First-principles data

elpasolite-type (NH4)2NaFeF6 by DFT (r2SCAN) → mean atomic volume 8.6 Å³/atom
Pb3O4 (space group C2/m) by DFT (r2SCAN) → mean atomic volume 17.4 Å³/atom [expt.: Pb3O4 (Pbam): volume 18.19 Å³/atom (180 K, diffraction)]
K2PdBi2 (space group Cmmm) by r²SCAN+rVV10 → mean atomic volume 32.5 Å³/atom
KLaNbMoO6 (space group C2/m) by DFT (r2SCAN) → mean atomic volume 13.0 Å³/atom
Rb3W2I9 (space group R3m) by r²SCAN+rVV10 → mean atomic volume 38.7 Å³/atom
Sr2Cu3O5 (space group Immm) by DFT (r2SCAN) → mean atomic volume 12.4 Å³/atom
SrHfO3 (space group R-3c) by PBE0 → mean atomic volume 13.7 Å³/atom
Na2MgCl4 (space group I-42d, #122) by r²SCAN+rVV10 → mean atomic volume 24.9 Å³/atom
BeAlB (space group P-3m1, #164) by DFT (r2SCAN) → mean atomic volume 10.2 Å³/atom
ZrW4C5 (space group P63/mmc, #194) by DFT-PBE → mean atomic volume 11.1 Å³/atom
IrPt8B (space group P-31m, #162) by DFT-PBE → mean atomic volume 14.9 Å³/atom
sodium iron trifluoride (space group Cmcm, #63) by r²SCAN+U → mean atomic volume 11.7 Å³/atom [expt.: volume 11.95 Å³/atom (300 K, diffraction)]
Gd2MoO6 (space group Ccce, #68) by DFT (r2SCAN) → mean atomic volume 13.4 Å³/atom
BaWSiN4 (space group I-4, #82) by hybrid DFT (HSE06) → mean atomic volume 17.9 Å³/atom
IrTeI (space group C2/m, #12) by r²SCAN+D4 → mean atomic volume 28.3 Å³/atom
SrCd2P2 (space group P-3m1, #164) by DFT-PBE → mean atomic volume 24.3 Å³/atom
ordered Na0.8Li0.2F (space group R-3m, #166) by DFT (r2SCAN) → mean atomic volume 11.3 Å³/atom
TiCl2F (space group P42/mmc, #131) by r²SCAN+rVV10 → mean atomic volume 20.2 Å³/atom
Cu2HfTe3 (space group C2/m, #12) by DFT (r2SCAN) → mean atomic volume 25.6 Å³/atom [expt.: volume 24.42 Å³/atom (diffraction)]
CeCo2B2C (space group I4/mmm, #139) by DFT (r2SCAN) → mean atomic volume 10.8 Å³/atom
Ba2ZrSnO6 (space group P4/mmm, #123) by HSEsol → mean atomic volume 14.0 Å³/atom
CsBaTaO4 (space group Pnma, #62) by HSEsol → mean atomic volume 16.7 Å³/atom
gallium tantalate (space group C2/m, #12) by r²SCAN+rVV10 → mean atomic volume 12.3 Å³/atom
Zr2VGe3Sb3 (space group P4/nmm) by DFT (r2SCAN) → mean atomic volume 19.9 Å³/atom
Li2HfN2 (space group Pmma, #51) by DFT (r2SCAN) → mean atomic volume 12.1 Å³/atom
LaB3O6 (space group P21) by DFT-PBE → mean atomic volume 9.1 Å³/atom [expt.: LaB3O6 (C2/c): volume 10.53 Å³/atom (diffraction)]
RbB(OH)4 (space group I-4) by r²SCAN+rVV10 → mean atomic volume 10.0 Å³/atom
KTl5S3 (space group Cm, #8) by r²SCAN+rVV10 → mean atomic volume 29.4 Å³/atom
pyrochlore Lu2V2O7 (space group Fd-3m, #227) by r²SCAN+U → mean atomic volume 11.0 Å³/atom
Nb4MoB5 (space group Cmcm) by DFT-PBE → mean atomic volume 11.2 Å³/atom
KNaMo6Se6 (space group P-6) by DFT (r2SCAN) → mean atomic volume 22.5 Å³/atom
LiVO(O2)2 (space group Imm2, #44) by DFT-PBE → mean atomic volume 17.6 Å³/atom